Calculated properties

## MgMnTi2O6 (R3), interstitial He
DFT (r2SCAN) results
change of the cell's net moment with one He atom added: 0.00 μB

## cubic In2O3, Cu interstitial
a hydrogen-like model (on r2SCAN's band mass) results
remark: a hydrogen-like estimate
defect's donor level by DD-RSH-CAM, below the conduction-band bottom: 0.03 eV

## LiB6(100) (No. 221)
DFT (r2SCAN) results
work function: 3.86 eV

## Y2Si3O9 (No. 193)
DD-r2SCANH with spin-orbit coupling results
computed band gap: 8.27 eV

## monoclinic InGaO3 (C2/m)
r2SCAN+rVV10 results
volume: 12.2 Å³/atom
experiment: InGaO3 (P63/mmc): volume = 11.42 Å³/atom (diffraction)

## Ti3TaGa2N2 (No. 156)
DFT (r2SCAN) results
density: 7.80 g/cm³
energy above competing phases: 59 meV/atom
cohesive energy: 5.84 eV/atom
states at Fermi level: 0.45 per eV per atom

## TiNi6Sb (No. 123)
DFT (r2SCAN) results
volume: 12.0 Å³/atom

## orthorhombic antiperovskite Ca3AsN, neutral N vacancy defect, N-rich
DFT (r2SCAN) results
formation energy: 3.71 eV

## CrNi6Zn (No. 123)
DFT (r2SCAN) results
bulk modulus: 195 GPa

## CoO2 (No. 12)
r2SCAN+U results
shear modulus: 50 GPa
Young's modulus: 133 GPa

## Sc2TeO6 (No. 150), neutral Sc vacancy defect, Sc-rich
DFT (r2SCAN) results
formation energy: 14.87 eV

## Ru2Si3 (No. 60)
r2SCANh results
volume: 13.6 Å³/atom
experiment: volume = 13.45 Å³/atom (diffraction)

## μ-W6Fe7
DFT (r2SCAN) results
density: 14.42 g/cm³
energy above competing phases: 129 meV/atom
cohesive energy: 6.06 eV/atom
states at Fermi level: 0.90 per eV per atom

## Fe15NiP64 (No. 5)
DFT (r2SCAN) results
magnetic moment: 0.00 μB/atom

## PrScS3 (No. 62)
DFT (r2SCAN) results
shear modulus: 39 GPa
Young's modulus: 101 GPa

## Co5Al4Ge(001) (No. 123)
the study of adsorption in BEEF-vdW (on RPBE's structures) results
spread of the adsorption energy of H over BEEF-vdW's ensemble: 0.07 eV
spread of the adsorption energy of CO over BEEF-vdW's ensemble: 0.16 eV
spread of the adsorption energy of H less that of CO over BEEF-vdW's ensemble: 0.12 eV